First-principles data

crystal & space group & system & method & remark & result & measured \\
\hline
SnPtSe4 & - & 2D form, -1.2% uniaxial strain in its plane, at right angles to a shortest lattice vector & PBE0@PBE & - & theoretical electronic band gap 2.21 eV & - \\
SiGe & No. 38 & +1.2% biaxial strain in the (100) plane & Tersoff (force field) & - & E_strain 3.579 meV per atom; average of the two in-plane principal stresses (tension taken as positive) 2.199 GPa & - \\
ZnP4 & No. 92 & - & PBEsol & - & theoretical electronic band gap 0.66 eV & - \\
Ge2SiN4 & No. 9 & -0.5% biaxial strain in the (001) plane & PBEsol & - & largest Si–ligand distance in the first coordination shell 1.776 angstrom; out-of-plane strain normal to (001) 0.322 % & - \\
Hf2SnGeO8 & No. 3 & - & PET-OMat-S (machine-learned potential) & - & bulk elastic modulus 165 GPa & - \\
Ge-IV & - & at 8 GPa & PBE+D3(BJ) & - & mean atomic volume 19.2 Å³ per atom & Ge (Fd-3m) at ambient pressure: volume 22.64 Å³/atom (298 K, diffraction) \\
MnS2 & No. 58 & +0.75% uniaxial strain along [100] & AM05 & - & magnetic moment per atom 0.00 μB/atom & - \\
Zn6S3SeTe2 & P3m1 & -1.6% biaxial strain in the (0001) plane & PBE & - & harmonic mean of the directional hole effective masses 0.285 m_e & - \\
B2 LaAg & - & - & r²SCAN & without LO-TO splitting & highest phonon wavenumber at q = 0 (without LO–TO splitting) 96 1/cm & - \\
MgZn3O4 & P3m1 & +1% biaxial strain in the (0001) plane & PBEsol & - & lattice constant a 3.284 angstrom; lattice constant c 10.25 angstrom; ρ 4.933 g/cm3; average nearest-neighbor distance 1.981 angstrom; minimum first-shell distance around Mg 1.971 angstrom; largest Mg–ligand distance in the first coordination shell 1.990 angstrom & - \\
Ga3AlPBi3 & Cm & - & PBE & - & mean Bi-site bond distance (CN = 4) 2.767 angstrom & - \\
FeCoB & No. 46 & +1.5% biaxial strain in the (001) plane & LDA & - & magnetic moment per atom 0.90 μB/atom & - \\
Ag2SnSi & Pmn21 & - & PET-MAD-S 1.6 (machine-learned potential) & without LO-TO splitting & highest phonon wavenumber at q = 0 (without LO–TO splitting) 258 1/cm & - \\
BiSbS3 & No. 9 & - & PET-MAD-S 1.6 (machine-learned potential) & - & mean atomic volume 28.9 Å³ per atom & - \\
InB2N3 & No. 156 & - & rev-vdW-DF2 & - & formation energy per atom -0.09 eV per atom & - \\
TiTa2NbO8 & C2/m & - & PBE & - & mean atomic volume 11.7 Å³ per atom & - \\
Ga4SbAs3 & P3m1 & - & PBEsol & - & lattice constant a 4.088 angstrom; lattice constant c 13.48 angstrom; ρ 5.325 g/cm3; average nearest-neighbor distance 2.488 angstrom & - \\
MgZn2Te3 & No. 44 & +3% biaxial strain in the (001) plane & PET-OMAD-S (machine-learned potential) & - & mean atomic volume 30.4 Å³ per atom & - \\
K4Cl3Br & No. 166 & - & r²SCAN & - & CBM effective mass 0.43 m_e & - \\
hexagonal WO3 & P6/mmm & -3% biaxial strain in the (10-10) plane & PBEsol & - & mean atomic volume 14.3 Å³ per atom & unstrained WO3 (P6/mmm): volume 14.99 Å³/atom (diffraction) \\
Mn3Sn & I4/mmm & +3.6% biaxial strain in the (001) plane & PBEsol & - & magnetic moment per atom 0.22 μB/atom & - \\
BaCaSn2O6 & P4/mmm & - & PBEsol & - & ρ 6.256 g/cm3; average nearest-neighbor distance 2.194 angstrom; lattice constant a 4.079 angstrom; lattice constant c 8.148 angstrom; mean Sn-site bond distance (CN = 6) 2.039 angstrom & - \\
InGa2AlTe4 & No. 156 & - & PBE+D3(BJ) & doubtful: the gap is so narrow that the bands may be inverted & harmonic mean of the directional hole effective masses 0.191 m_e & - \\
LaZn2 & No. 74 & -0.8% biaxial strain in the (001) plane & r²SCAN & - & mean atomic volume 22.0 Å³ per atom & unstrained LaZn2 (Imma): volume 23.00 Å³/atom (diffraction) \\